Computed values

Task: estimate the DFT-PBE result for Ga2AlN3 (space group P-3m1).
Answer: V/N 9.4 Å³/atom

In the lab, Ir (Fm-3m) shows a product of resistivity and mean free path of 3.8 10⁻¹⁶ Ω m² (film, 295 K, by Fuchs' model, Fuchs-Sondheimer fit of resistivity against thickness).
Q: What does DFT-PBE give for fcc iridium?
A: The DOS within ~0.2 eV of EF is 0.947 states/eV per atom, the average electron speed at the Fermi level is 7.700 10⁵ m/s, the unscreened plasma energy averaged over polarisation directions is 10.47 eV and the directionally averaged resistivity–mean free path product is 3.744 10⁻¹⁶ Ω m².

When Mg (P63/mmc) is measured, the volume is 23.24 Å³/atom (diffraction).
Task: estimate the DFT-PBEsol result for hcp Mg (space group P63/mmc).
Answer: V/N 22.5 Å³/atom

In the lab, Pd (Fm-3m) shows a volume of 14.75 Å³/atom (diffraction).
Task: estimate the DFT (LDA) result for fcc palladium.
Answer: V/N 14.2 Å³/atom

Experiment gives NaBr (Fm-3m) a volume of 26.64 Å³/atom (diffraction).
Q: What does DFT-PBEsol give for NaCl-type sodium bromide?
A: The V/N is 25.9 Å³/atom.

Task: estimate the DFT-PBEsol result for TaHfC2 (space group R-3m) (on the lattice of TaNbC2).
Answer: mean nearest-neighbor separation 2.211 Å and average distance from the Hf site to its 6 nearest neighbors 2.248 Å

Task: estimate the PBE0 result for AlB2N2P (space group P3m1).
Answer: calculated band-gap energy 1.55 eV

Task: estimate the DFT-PBE result for rock salt titanium nitride (space group Fm-3m).
Answer: DOS within ~0.2 eV of EF 0.406 states/eV per atom and average electron speed at the Fermi level 7.269 10⁵ m/s

Task: estimate the DFT-PBE result for In3La (space group Pm-3m).
Answer: V/N 27.5 Å³/atom

Q: What does GFN1-xTB (tight binding) give for ZrTi3O8 (space group C222)?
A: The V/N is 10.8 Å³/atom.

Experimentally, AuGa2 (Fm-3m) has a = 6.055 Å (4.2 K).
Task: estimate the DFT-PBEsol result for AuGa2 (space group Fm-3m).
Answer: cell parameter a 6.085 Å, density 9.915 g/cm^3, mean nearest-neighbor separation 2.635 Å, shortest Ga–X distance (X in the first shell) 2.635 Å and first-shell Ga bond distance (max.) 2.635 Å

Task: estimate the PW91 result for AlB2-type scandium diboride (space group P6/mmm).
Answer: resistivity–mean free path product in the basal plane 9.471 10⁻¹⁶ Ω m² and ρ0λ along c 11.63 10⁻¹⁶ Ω m²

Task: estimate the DFT-PBEsol result for CsCl-type OsTi.
Answer: B0 271 GPa

Task: estimate the DFT-PBEsol result for K2NiF4-type cesium tetrachlorocadmate.
Answer: electron band mass 0.49 m0

Q: What does DFT (LDA) give for antifluorite rubidium selenide?
A: The calculated minimum vertical band gap is 1.845 eV.

Experimentally, OsTe2 (Pa-3) has a volume of 21.81 Å³/atom (diffraction).
Task: estimate the DFT-PBE result for pyrite-type osmium ditelluride.
Answer: V/N 22.8 Å³/atom